Calculated properties

According to DFT-r2SCAN, FeB4 [Pnnm] (-3% biaxial strain in the (001) plane) has a volume of 6.8 Å^3/atom. In experiments on unstrained FeB4 (Pnnm), the volume is 7.28 Å³/atom (diffraction).
At the DFT-r2SCAN level, RbScGaF7 [Imma] shows a volume of 13.4 Å^3/atom.